Calculated properties

TiAs (P63/mmc, hexagonal), +2% biaxial strain in the (0001) plane / GGA-PBE / lattice constant a 3.724 Å / lattice constant c 11.88 Å / density 5.714 g/cm³ / mean distance to the nearest neighbour 2.587 Å / shortest distance from As to its first shell of neighbours 2.560 Å / longest distance from As to its first shell of neighbours 2.669 Å; vs expt.: unstrained TiAs (P63/mmc): a = 3.64, c = 12.06 Å (powder)
Sr2TiMnO6 (P4/mmm) / GGA-PBEsol (remark: not the ground state; doubtful) / density of states within about 0.2 eV of the Fermi level 0.100 states/eV per atom / spin polarisation near the Fermi level 97.93 %
CdZnS2 (R3m, rhombohedral) / SevenNet-l3i5 (machine-learned potential) / volume 23 Å³/atom
FePdPt2 (P4/mmm), on the lattice of FePdNi2 / revTPSS (remark: doubtful) / mean Fermi velocity 3.475 10⁵ m/s